Calculated properties

orthorhombic ScPb₂TaO₆ (No. 38) ((001) in-plane biaxial strain of +2%, no out-of-plane cell relaxation) was studied in HSE03, where its calculated energy gap equals 3.7 eV.

rhombohedral La₂Ag₁₇ (No. 166) was studied in PBEsol (remark: without LO-TO splitting), where its highest phonon wavenumber at q = 0 (without LO–TO splitting) equals 222 cm⁻¹.

monoclinic ordered K₀.₅Na₀.₅CrSe₂ (No. 12) (AFM, alternating (001) planes) was studied in HSEsol, where its magnetic moment equals 0.0 μB per atom.

Within HSE06, a 2D sheet of InI (ε_yy = +1%, other strain components zero, y in-plane and ⊥ shortest lattice vector) is found to have a calculated smallest direct gap of 2.812 eV.

Within MACE-MPA-0 (machine-learned potential), trigonal HfZrCrN₃ (No. 156) is found to have a Voigt–Reuss–Hill shear modulus of 112.2 GPa, a Hill Young's modulus E_H of 289.7 GPa, a single-crystal elastic constant C11 of 396.9 GPa, a single-crystal elastic constant C12 of 164.1 GPa, a single-crystal elastic constant C13 of 152.7 GPa and a single-crystal elastic constant C33 of 354.5 GPa.

Within LDA, Li2NbSbO6 (R3) is found to have a ρ_calc of 4.992 g/cm³, a mean nearest-neighbor separation of 1.962 Å, an a-axis length of 5.185 Å, a c lattice constant of 13.91 Å and a ⟨d⟩ from the Sb site to its 6 NNs of 1.996 Å.

A 2D sheet of GaSe was studied in PBE, where its electron affinity equals 4.0 eV.

Within SevenNet-l3i5 (machine-learned potential), rhombohedral GaP (No. 166) is found to have a volume per atom of 21 A^3/atom. In the lab, GaP (F-43m) shows a volume of 20.24 Å³/atom (diffraction).

Within HSE06, Li2FeO3 (C2/m) is found to have a magnetic moment of 0.3 μB per atom.

Within PET-MAD-S 1.6 (machine-learned potential), monoclinic AlCu (No. 11) (biaxially strained by -1% in the (010) plane) is found to have a volume per atom of 13 A^3/atom. In experiments on unstrained AlCu (C2/m), the volume is 14.03 Å³/atom (diffraction).

monoclinic ordered InP₀.₃₇₅As₀.₆₂₅ (No. 6) (54% unlike-species pairs, Pm ordering) was studied in LDA (remark: doubtful: it includes the strain energy of another functional's geometry), where its energy relative to the Pm ordering with 46% unlike pairs equals -0.609 meV/atom.

Within PET-OMat-S (machine-learned potential), orthorhombic Ru₃Ir₅ (No. 38) (biaxially strained by +1.2% in the (001) plane) is found to have a volume per atom of 14 A^3/atom.